CsVBr3 (P63/mmc): theory against experiment

Volume
- lab: 31.36 Å³/atom (diffraction)
- calculated, DFT-PBEsol: 30.75 Å³/atom
- calculated, SevenNet-l3i5 (machine-learned potential): 34.32 Å³/atom
- calculated, DFT-r2SCAN: 32.1 Å³/atom
- calculated, PET-OMat-S+D3(BJ) (machine-learned potential): 31.53 Å³/atom
- calculated, SevenNet-0 (machine-learned potential): 33.86 Å³/atom
- calculated, DFT (LDA): 27.95 Å³/atom
- calculated, r2SCAN+rVV10: 30.61 Å³/atom
- calculated, r2SCAN+U: 32.5 Å³/atom
- calculated, r2SCAN+U+rVV10: 30.97 Å³/atom
- calculated, DFT-PBE: 33.21 Å³/atom
- calculated, DFT-HSE06: 33.35 Å³/atom

Lattice constant a
- lab: 7.57 Å (diffraction)
- lab: 7.56 Å (CsNiCl3 type)
- calculated, DFT-PBEsol: 7.46 Å

Lattice constant c
- lab: 6.32 Å (CsNiCl3 type)
- calculated, DFT-PBEsol: 6.396 Å